Simulation summary

Within HSE06, HgMnSeTe [P3m1] is found to have a largest spin moment on one atom of 4.562 μB.
paramelaconite (Cu₄O₃) was studied in HISS, where its largest spin moment on one atom equals 0.755 μB. In experiments on Cu4O3 (I41/amd), the ordered moment is 0.46 μB (single crystal, for Cu, single-crystal neutron diffraction).
SrMnAs₂ [I4/mmm] (pressure: 1.5 GPa) was studied in r2SCAN, where its largest spin moment on one atom equals 3.577 μB.
Within PBEsol, spinel Ni₂GeO₄ (uniaxial [110] strain of +1.5%) is found to have a largest spin moment on one atom of 1.542 μB, an energy relative to the unstrained cell of 1.372 meV/atom and a uniaxial stress, positive in tension of 3.012 GPa. Experiment gives unstrained Ni2GeO4 (cubic, Fd-3m) an ordered moment of 2.2 μB (for Ni, 4.2 K).
Eu2ReTc3 [P63/mmc] was studied in PBE+U, where its largest spin moment on one atom equals 6.650 μB.
Within HSE06, MgMnMo₂O₈ [P2] (biaxial ε_∥ = +1%, (010) plane) is found to have a largest spin moment on one atom of 4.549 μB, an energy relative to the unstrained cell of 1.597 meV/atom and a mean in-plane stress, positive in tension of 2.547 GPa.
BaSrCo4O8 [P-31m] (on the lattice of BaSrFe4O8) was studied in r2SCAN, where its largest spin moment on one atom equals 2.962 μB.
Within LDA, KNaMnH₆ [P4/nmm] is found to have a largest spin moment on one atom of 2.875 μB and an energy relative to the F-43m order of -13.44 meV/atom.
LuCr₂AlO₆ [R3] was studied in r²SCAN+rVV10, where its largest spin moment on one atom equals 2.583 μB.
Within HSE06, LaTiAl₂O₆ [P4/mmm] (in the LaYAl₂O₆ lattice) is found to have a largest spin moment on one atom of 0.947 μB.
MnPdO₄ [C2/m] was studied in vdW-DF2, where its largest spin moment on one atom equals 2.708 μB.
Within HLE16, C₁₄H₁₆Cu₂N₈S₄ [P-1] (pressure: 0.5 GPa) is found to have a largest spin moment on one atom of 0.329 μB.